{"compound": "Li2NbBiO6", "space_group": "R3", "system": "-1% uniaxial strain along [0001]", "method": "PBE", "computed band gap [eV]": 1.70}
{"compound": "α-Al2S3", "system": "(0001) in-plane biaxial strain of +2%, no out-of-plane cell relaxation", "method": "PBE", "lowest optical phonon at the zone centre (negative if imaginary) [cm⁻¹]": 58.16, "mean electronic relative permittivity": 4.765}
{"compound": "W2Mo2GeSi7", "space_group": "P4mm", "method": "PBE", "density of states within about 0.4 eV of the Fermi level [states/eV per atom]": 0.143}
{"compound": "monoclinic WO3", "space_group": "P21/c, no. 14", "method": "PET-OMAD-S (machine-learned potential)", "volume [Å³ per atom]": 13.8, "measured": "volume = 13.24 Å³/atom (diffraction)"}
{"compound": "PtNiGeSi", "space_group": "Pm, no. 6", "system": "(100) in-plane biaxial strain of +2%, no out-of-plane cell relaxation", "method": "PBEsol", "density of states within about 0.2 eV of the Fermi level [states/eV per atom]": 0.278, "mean in-plane stress, positive in tension [GPa]": 6.749}
{"compound": "ordered GeS0.5Se0.5", "space_group": "Pmm2, no. 25", "method": "PET-OMat-S (machine-learned potential)", "volume [Å³ per atom]": 22.5}
{"compound": "2H-LiNbS2", "method": "PW91", "volume [Å³ per atom]": 16.2, "measured": "volume = 15.49 Å³/atom (diffraction)"}
{"compound": "Fe5CoSe6", "space_group": "P-3m1, no. 164", "system": "uniaxial strain ε = +1.5% along [11-20]", "method": "PET-OMat-S (machine-learned potential)", "energy relative to the unstrained cell [meV/atom]": 0.594, "uniaxial stress, positive in tension [GPa]": 0.816}